- rhombohedral RbMg2BO3F2 [R32, no. 155]: GGA-PBE electron effective mass 0.57 electron masses
- trigonal GeSiCSn [P3m1, no. 156]: WC (remark: doubtful: it includes the strain energy of another functional's geometry) formation energy 0.51 eV per atom
- hexagonal W3AlC2 [P63/mmc, no. 194]: GGA-PBE density 13.22 g/cm³, mean distance to the nearest neighbour 2.246 Å, lattice constant a 3.060 Å, lattice constant c 18.66 Å, mean distance from the W site to its first shell of neighbours 2.154 Å
- tetragonal Ca4ZnO5 [I4/mmm, no. 139], [001] axis strained by +1.6%, remaining dimensions unchanged: PET-OMat-S (machine-learned potential) energy relative to the unstrained cell 2.036 meV/atom, uniaxial stress, positive in tension 2.927 GPa
- trigonal Hg2SSe [P3m1, no. 156], (0001) in-plane biaxial strain of -2.25%, no out-of-plane cell relaxation: WC calculated band gap 0.00 eV
- KEuHfWO6 [F-43m], at 6 GPa: GGA-PBEsol volume 12.5 Å³ per atom
- hexagonal IrCuAl6 [P-6m2, no. 187], under 6 GPa: GGA-PBE density of states within about 0.2 eV of the Fermi level 0.320 states/eV per atom
- orthorhombic HfMo [Cmmm, no. 65]: r²SCAN density of states within about 0.2 eV of the Fermi level 0.969 states/eV per atom, mean Fermi velocity 5.594 10⁵ m/s
- monoclinic InAl3P4 [Pm, no. 6]: GLLB-SC hole mass (harmonic mean over directions) 0.433 m_e
- tetragonal AgAu2N [P4/mmm, no. 123]: GGA-PBEsol formation energy 0.76 eV per atom
- tetragonal C3Si [P-4m2, no. 115]: HSE calculated band gap 2.60 eV
- rhombohedral GePbCSn [R3m, no. 160]: PET-OMAD-S (machine-learned potential) (remark: without LO-TO splitting) highest zone-center phonon 561 cm⁻¹
- AgF2 [P42/mnm]: r2SCAN+rVV10 (remark: doubtful: it includes the strain energy of another functional's geometry) formation energy -1.30 eV per atom; vs measured: AgF2 (distorted rutile type): formation enthalpy = -365 kJ/mol
- hexagonal WMoS2Se2 [P-6m2, no. 187]: GW (G0W0@LDA) (remark: doubtful) calculated band gap 0.92 eV; vs measured: WMoS2Se2 (alloy, P63/mmc): optical gap = 1.74 eV (nanostructure, UV-Vis absorbance)
- trigonal PbCdSSe [P3m1, no. 156], -1% [11-20] uniaxial strain: SCAN calculated band gap 0.73 eV
- cubic MgZn [Pm-3m, no. 221]: LDA (remark: without LO-TO splitting) highest zone-center phonon 241 cm⁻¹
- cubic PbZrO3 [Pm-3m, no. 221]: GGA-PBE Poisson's ratio (Hill average) 0.282, longitudinal speed of sound in a polycrystal 5.811 km/s, transverse speed of sound in a polycrystal 3.200 km/s, elastic Debye temperature 432.1 K
- cubic Au3In [Pm-3m, no. 221]: GGA-PBEsol volume 17.9 Å³ per atom; vs measured: Au3In (Pmmn): volume = 17.98 Å³/atom (diffraction)
- Au6SnGe [Pmm2]: GGA-PBE formation energy -0.02 eV per atom
- orthorhombic Au4In7Sb [Amm2, no. 38]: r²SCAN (remark: doubtful) density of states within about 0.4 eV of the Fermi level 0.314 states/eV per atom
- orthorhombic MgCuSe2 [Pmn21, no. 31]: GGA-PBEsol density of states within about 0.2 eV of the Fermi level 0.634 states/eV per atom
- rhombohedral Pt3NiAl4 [R3, no. 146], (0001) in-plane biaxial strain of +1%, no out-of-plane cell relaxation: GGA-PBEsol lowest optical phonon at the zone centre (negative if imaginary) 92.99 cm⁻¹
- cubic SrCaTi2O6 [Fm-3m, no. 225]: LDA (remark: doubtful: it includes the strain energy of another functional's geometry) formation energy -3.53 eV per atom
- trigonal SnSi5C6 [P3m1, no. 156]: GLLB-SC electron effective mass 0.50 electron masses